DFT results

crystal  space group  case  method  remark  result  experiment
SrCd2Hg6  #71  -  SOGGA  doubtful: it includes the strain energy of another functional's geometry  heat of formation -0.2 eV per atom  -
CoRh  #129  -  PBEsol+DMFT  -  highest long-lived on-site d-electron moment in the paramagnetic (PM) phase 0.865 Bohr magnetons; largest unscreened (instantaneous) d-shell local moment 1.674 Bohr magnetons; mass enhancement factor 2.117  -
Mg3Be4STe6  #160  -  HSE06  -  computed minimum direct band gap 2.833 eV  -
ScCsTe2O8  #164  constrained to the ScCsSe2O8 lattice  GAM  -  computed minimum direct band gap 2.854 eV  -
Mg2Pb2SSe3  P3m1  -  LDA  -  hole effective mass mh* harmonically averaged over directions 0.874 mₑ  -
γ-lead tetragermanate  -  -  r2SCAN  -  V/N 13 Å³ per atom  volume 12.59 Å³/atom (diffraction)
CaPt2Al  #123  -  MS-PBEl  -  computed energy gap 0.0 eV  -
Hg5ZnS4TeSe  #6  external pressure of 0.5 GPa  r2SCAN  -  computed energy gap 0.0 eV  -